scheelite-type sodium rhenate(VII); r²SCAN; mass density 5.49 g/cm^3; decomposition energy (negative if stable) -191 meV per atom; atomisation energy per atom 5.31 eV atom⁻¹ [expt.: density 5.24 g/cm³]
Mn5O8 in C2/m; r2SCAN+U+rVV10; bulk modulus 163 GPa
Sr4Bi2O in I4mm; r2SCAN+rVV10; net spin moment 0.0 μB per atom
InPt in P6/mmm, ISPIN = 1; r²SCAN; mean atomic volume 21 A^3/atom
Sc2Ti2O7 in C2/m, V on Ti's site; the study of a defect (r2SCAN, against HSE06's band edges); energy of formation of the defect with the Fermi energy at the gap centre, in the growth limit that favours it -0.44 eV; formation energy of the defect on its preferred site (Fermi level at midgap, most favourable chemical potentials) -0.44 eV
ReBe35O36 in P3m1; r²SCAN; net spin moment 0.1 μB per atom
TiAsTe in Immm; PBEsol; mean atomic volume 20 A^3/atom [expt.: volume 20.00 Å³/atom (153 K, diffraction)]
Cs2NaYBr6 in I4/m; r2SCAN+rVV10; mass density 4.04 g/cm^3; atomisation energy per atom 3.70 eV atom⁻¹ [expt.: Cs2NaYBr6 (Fm-3m): density 3.9 g/cm³ (Ce-doped)]